First-principles data

Mn2Pd6Cu(3 0 1) (P4_2/mnm); r²SCAN+rVV10; surface energy per unit area: 1.84 J/m2
HfSe2S (P21/m); r2SCAN meta-GGA; magnetic moment per atom: 0.00 μB per atom
CuIn5Se8 (P-42m); HSE06 hybrid DFT; calculated electronic band gap: 1.11 eV [measured: CuIn5Se8 (P-42m): band gap = 1.32 eV (film)]
ordered W0.5Mo0.5(0 0 1) (Cmmm); r2SCAN meta-GGA; surface energy per unit area: 3.27 J/m2
W2AlB2 (Cmmm), spin-orbit: if heavy; the bands' velocities (r²SCAN, with PBEsol's spin-orbit correction); plasma energy ħω_p (r2SCAN): 5.00 eV
ytterbium dodecaboride (Fm-3m); r2SCAN meta-GGA; compression modulus: 215 GPa [measured: bulk modulus = 201.5 GPa (single crystal, 0 K, ultrasonic pulse-echo)]
Mn4RuAl5 (P4/m); r2SCAN meta-GGA; V/N: 13.8 Å^3/atom
TcAl2 (Fddd); r2SCAN meta-GGA; maximum on-site magnetic moment: 0.68 μB; net magnetization: 0.21 T; magnitude of the spin polarization at the Fermi level: 19 %; energy of the lowest non-ferromagnetic order relative to the ferromagnetic state: 28 meV per magnetic atom